First-principles data

At the BLYP level, monoclinic Mo4S5Se3 (Pm) (remark: doubtful: it includes the strain energy of another functional's geometry) shows a formation energy from the elements of -0.69 eV per atom.

According to GGA-PBEsol, monoclinic indium gallium nitride (InGa2N3) (Cm) (remark: doubtful: it includes the strain energy of another functional's geometry) has a formation energy from the elements of -0.32 eV per atom.

At the DFT-LDA level, orthorhombic Si3GeO8 (Immm) shows a formation energy from the elements of -2.88 eV per atom.

According to PET-OMAD-S (machine-learned potential), cubic hafnium zirconium indium nitride (Hf6ZrInN8) (Fm-3m) has a formation energy from the elements of -1.60 eV per atom.

At the GGA-PBE level, TiGeSi (F222) shows a formation energy from the elements of -0.46 eV per atom.

According to GGA-PBEsol, CoNiSi2 (P21) has a formation energy from the elements of -0.64 eV per atom.

At the SevenNet-0 (machine-learned potential) level, CsCl-type CsBr (Pm-3m) shows a formation energy from the elements of -1.86 eV per atom. In the lab, CsBr (Pm-3m) shows a formation enthalpy of -405.8 kJ/mol (298.15 K, evaluated thermochemical data).

At the rev-vdW-DF2 level, a freestanding sheet of trigonal Si3H (P-3m1) (1-layer) shows a formation energy from the elements of 0.06 eV per atom.

At the GGA-PBE level, cubic zirconium copper selenide (Zr2CuSe4) (Fd-3m) (remark: doubtful: it includes the strain energy of another functional's geometry) shows a formation energy from the elements of -1.11 eV per atom.

According to GGA-PBE, monoclinic PbSnSi6C4Ge4 (Pm) has a formation energy from the elements of 0.41 eV per atom.

According to optB88-vdW, triclinic Al3Ga2InAs2P4 (P1) (remark: doubtful: it includes the strain energy of another functional's geometry) has a formation energy from the elements of -0.50 eV per atom.

According to r²SCAN, orthorhombic zirconium platinum silicide (ZrPtSi) (Pnma) (remark: doubtful: it includes the strain energy of another functional's geometry) has a formation energy from the elements of -1.22 eV per atom.

At the DFT-LDA level, Nb4S3Se4Te (Cm) shows a formation energy from the elements of -0.99 eV per atom.

At the PBE+D3(BJ) level, rhombohedral BeSiP2 (R3m) (remark: doubtful: it includes the strain energy of another functional's geometry) shows a formation energy from the elements of -0.31 eV per atom.

At the r²SCAN+rVV10 level, TaNbW2S8 (P1) (remark: doubtful: it includes the strain energy of another functional's geometry) shows a formation energy from the elements of -1.09 eV per atom.

According to GGA-PBE, tetragonal Co2VMnLi4P4 (I-42m) has a formation energy from the elements of -0.68 eV per atom.

At the SevenNet-0 (machine-learned potential) level, orthorhombic intermetallic InAuSn8 (C222) (remark: doubtful: it relaxed to a cell whose proportions differ from the given one's by over 8%) shows a formation energy from the elements of -0.03 eV per atom.

According to PET-OMAD-S (machine-learned potential), monoclinic BiSb3Te6 (Cm) (remark: doubtful: it includes the strain energy of another functional's geometry) has a formation energy from the elements of -0.09 eV per atom.

According to PET-MAD-S 1.6 (machine-learned potential), a freestanding sheet of hexagonal niobium sulfide (NbS2) (P63/mmc) (1-layer) (remark: doubtful: it includes the strain energy of another functional's geometry) has a formation energy from the elements of -1.20 eV per atom.

At the GGA-PBE level, orthorhombic Al2AsSb (Pmm2) shows a formation energy from the elements of -0.30 eV per atom.

According to GGA-PBE, NaCl-type SnSb has a formation energy from the elements of 0.01 eV per atom.

According to RPBE, a freestanding sheet of bismuth gallium sulfide (BiGaS3) (remark: doubtful: it includes the strain energy of another functional's geometry) has a formation energy from the elements of -0.32 eV per atom.

At the SevenNet-l3i5+D3(BJ) (machine-learned potential) level, monoclinic BiSbSTe2 (C2/m) shows a formation energy from the elements of -0.22 eV per atom.

According to GGA-PBE, rhombohedral gallium aluminum arsenide (Ga3Al2As5) (R3m) has a formation energy from the elements of -0.40 eV per atom.

According to GGA-PBE, iridarsenite (IrAs2) (P21/c) (remark: doubtful: it includes the strain energy of another functional's geometry) has a formation energy from the elements of -0.35 eV per atom.

At the PET-OMAD-S (machine-learned potential) level, hexagonal lead sulfide (PbS) (P63mc) shows a formation energy from the elements of -0.50 eV per atom. When PbS (Fm-3m) is measured, the formation enthalpy is -100.4 kJ/mol (298 K).

According to PET-OMat-S (machine-learned potential), orthorhombic Al4PAs2Sb (Cmmm) has a formation energy from the elements of -0.15 eV per atom.

At the GGA-PBE level, monoclinic indium gallium arsenide (InGaAs2) (C2) shows a formation energy from the elements of -0.29 eV per atom.

At the GGA-PBE level, monoclinic titanium cobalt platinum silicide (Ti2CoPtSi2) (P21/m) (remark: doubtful: it includes the strain energy of another functional's geometry) shows a formation energy from the elements of -0.89 eV per atom.

According to GGA-PBEsol, InBiTaSbO8 (Cm) has a formation energy from the elements of -1.86 eV per atom.

At the GGA-PBEsol level, orthorhombic Al2In4B2SbAs7 (Amm2) shows a formation energy from the elements of -0.06 eV per atom.

According to GGA-PBE, CsAlSO (Imma) has a formation energy from the elements of -1.87 eV per atom.